Calculated properties

crystal & space group & case & functional & average volume per atom [A^3/atom] & experiment \\
\hline
rhombohedral ordered Ga$_{0.5}$Al$_{0.5}$P$_{0.5}$As$_{0.5}$ & No. 160 & - & GFN1-xTB (tight binding) & 22.2 & - \\
Sr2Ca2Zn2BiAs3 & Cm & - & HISS & 26.6 & - \\
hexagonal WPt$_{3}$ & No. 194 & - & HISS & 15.0 & - \\
hexagonal HfZr$_{2}$O$_{3}$ & No. 190 & - & hybrid DFT (HSE06) & 12.6 & - \\
Cd4MgS4Se & R3m & +0.8% biaxial strain in the (11-20) plane & PBEsol+D3 & 24.4 & - \\
orthorhombic BaLaCuS$_{2}$Te & No. 63 & - & PBEsol+D3 & 27.7 & - \\
rhombohedral LaAlIn$_{2}$O$_{6}$ & No. 148 & - & DFT (r2SCAN) & 13.9 & - \\
half-Heusler TiPtGe & F-43m & at 15 GPa & SCAN & 15.9 & - \\
monoclinic Ba$_{2}$CdAl$_{2}$O$_{6}$ & No. 12 & - & hybrid DFT (HSE06) & 15.7 & - \\
tetragonal HfMoNiSi$_{2}$ & No. 119 & - & PET-OMat-S (machine-learned potential) & 15.1 & - \\
tetragonal TiIn$_{3}$ & No. 139 & - & revTPSS & 20.4 & - \\
tetragonal BaSrZn & No. 123 & - & PET-MAD-S 1.6 (machine-learned potential) & 40.3 & - \\
rhombohedral ordered Sn$_{0.4}$Ge$_{0.2}$Si$_{0.4}$ & No. 166 & - & DFT-LDA & 24.9 & - \\
rhombohedral GeBiTe$_{3}$ & No. 148 & +4.5% [1-100] uniaxial strain & HSE06+D3(BJ) & 31.6 & - \\
rhombohedral ordered Ge$_{0.4375}$Si$_{0.5625}$ & No. 160 & - & DFT (r2SCAN) & 21.2 & - \\
rhombohedral Ba$_{3}$Lu$_{4}$O$_{9}$ & No. 146 & - & MACE-MPA-0+D3(BJ) (machine-learned potential) & 16.1 & volume = 16.24 Å³/atom (diffraction) \\